First-principles data

PBE+D3(BJ) gives tetragonal Zn₂Cd₃Sn₃O₈ [#99] (at 4 GPa) a volume per atom of 13 Å³ per atom. In the lab, SrZrO3 (Pnma) shows a volume of 13.79 Å³/atom (diffraction). PET-OMat-S (machine-learned potential) gives SrZrO3 [Imma] a volume per atom of 14 Å³ per atom. MACE-MPA-0 (machine-learned potential) predicts that tetragonal ordered In₀.₅Ga₀.₂₅Al₀.₂₅P [#111] has a volume per atom of 24 Å³ per atom. DFT (PBEsol) predicts that orthorhombic GaAlNP [#25] (-1.5% uniaxial strain along [100]) has a volume per atom of 15 Å³ per atom. Measurements on CaB6 (Pm-3m) find a volume of 10.17 Å³/atom (diffraction). DFT (r2SCAN) predicts that cubic calcium boride [#221] has a volume per atom of 10 Å³ per atom. PET-OMAD-S+D3(BJ) (machine-learned potential) gives cubic Cs₂HgSe [#225] a volume per atom of 35 Å³ per atom. DFT (r2SCAN) predicts that orthorhombic HfAg₅Sn₂ [#25] has a volume per atom of 19 Å³ per atom. PET-OMAD-S (machine-learned potential) predicts that TaP [I41md] (-1.6% uniaxial strain along [100]) has a volume per atom of 15 Å³ per atom. PET-OMat-S (machine-learned potential) gives monoclinic NaVO₂ [#12] a volume per atom of 11 Å³ per atom. DFT (PBE) predicts that Co2NiSi6 [I4/mmm] (+1% uniaxial strain along [110]) has a volume per atom of 13 Å³ per atom. DFT (PBE) gives cubic Li₃Ag [#225] a volume per atom of 17 Å³ per atom. PBE+U gives orthorhombic CsCoTlF₆ [#74] a volume per atom of 19 Å³ per atom. DFT (PBEsol) predicts that orthorhombic ordered Ta₀.₂₅Nb₀.₇₅O₂ [#65] has a volume per atom of 12 Å³ per atom. PET-OMat-S (machine-learned potential) predicts that rhombohedral ordered Mg₀.₅Zn₀.₅O [#166] (-1% biaxial strain in the (0001) plane) has a volume per atom of 10 Å³ per atom. SevenNet-l3i5 (machine-learned potential) gives trigonal ordered CuIn₀.₅Al₀.₅O₂ [#164] a volume per atom of 12 Å³ per atom. DFT (r2SCAN) predicts that tetragonal Cu₂CN₂ [#139] (-1.5% biaxial strain in the (100) plane) has a volume per atom of 12 Å³ per atom. MACE-MPA-0 (machine-learned potential) predicts that trigonal TaW₅N₆ [#156] has a volume per atom of 12 Å³ per atom. GFN1-xTB (tight binding) gives trigonal CoNi₂Si₆ [#164] (-0.75% biaxial strain in the (0001) plane) a volume per atom of 14 Å³ per atom. DFT (PBEsol) predicts that Ga2AlN3 [P3m1] has a volume per atom of 11 Å³ per atom. DFT (r2SCAN) gives tetragonal ordered HgS₀.₅Se₀.₅ [#115] (+1% uniaxial strain along [001]) a volume per atom of 28 Å³ per atom. DFT (PBEsol) gives ZnInGaO4 [R3m] a volume per atom of 12 Å³ per atom. SevenNet-l3i5 (machine-learned potential) gives Zr2Al [I4/mcm] (-1% biaxial strain in the (001) plane) a volume per atom of 21 Å³ per atom. PET-MAD-S 1.6 (machine-learned potential) gives rhombohedral Co₃NiSi₄ [#146] (+2.4% uniaxial strain along [0001]) a volume per atom of 11 Å³ per atom. DFT (r2SCAN) predicts that rhombohedral ordered Cd₀.₅Hg₀.₅Se₀.₅Te₀.₅ [#160] has a volume per atom of 32 Å³ per atom. DFT-LDA predicts that hexagonal WPI [#187] has a volume per atom of 20 Å³ per atom. Experiment gives CsCl (Fm-3m) a volume of 43.24 Å³/atom (diffraction). PET-OMAD-S (machine-learned potential) predicts that rock salt caesium chloride has a volume per atom of 41 Å³ per atom. CHGNet 0.3.0 (machine-learned potential) predicts that orthorhombic SrPbTi₂O₆ [#25] (-0.75% biaxial strain in the (010) plane) has a volume per atom of 13 Å³ per atom. As measured, MgAg (Pm-3m) has a volume of 16.85 Å³/atom (diffraction). DFT (PBEsol) gives rhombohedral MgAg [#166] a volume per atom of 18 Å³ per atom. As measured, unstrained CsPbBr3 (Pm-3m) has a volume of 40.45 Å³/atom (diffraction). PET-MAD-S 1.6 (machine-learned potential) predicts that cubic caesium lead bromide [#221] (+3% uniaxial strain along [110]) has a volume per atom of 42 Å³ per atom. When Ni2In (P63/mmc) is measured, the volume is 13.56 Å³/atom (diffraction). PW91 gives hexagonal Ni₂In [#194] a volume per atom of 14 Å³ per atom. DFT (PBE) predicts that orthorhombic BaMn₂As₄ [#70] has a volume per atom of 22 Å³ per atom. DFT (PBE) gives orthorhombic Ru₂Rh [#71] a volume per atom of 14 Å³ per atom.